First-principles data

We ran HSE06 on Zn2PtMn (I4/mmm) (at 3 GPa) and found that its magnetic moment per atom is 1.11 μ_B/atom.

When Pt3Co (Pm-3m) (+1.5% uniaxial strain along [110], other dimensions held) is calculated with BEEF-vdW (remark: doubtful), the magnetic moment per atom is 0.78 μ_B/atom. As measured, unstrained Co0.25Pt0.75 (Pm-3m) has a saturation moment per atom of 0.7 μB.

When CuAg3Co3Rh (P-4m2) is calculated with TM, the magnetic moment per atom is 0.79 μ_B/atom.

When IrMn3Ti2Hf2 (Pmmm) (+1.6% biaxial strain in the (100) plane) is calculated with BEEF-vdW, the magnetic moment per atom is 0.14 μ_B/atom.

We ran PBEsol on NiBaO2 (P3121) (on the lattice of BaZnO2) and found that its magnetic moment per atom is 0.50 μ_B/atom.

We ran HSE06 on Ti2NbCu6Al3 (P4/mmm) and found that its magnetic moment per atom is 0.19 μ_B/atom.

We ran r2SCAN on CaMn2P2 (I4/mmm) (spins alternating (100) planes) and found that its magnetic moment per atom is 0.00 μ_B/atom.

We ran r2SCAN on Ni5Mn3 (Cmmm) (+1% uniaxial strain along [010]) and found that its magnetic moment per atom is 1.80 μ_B/atom.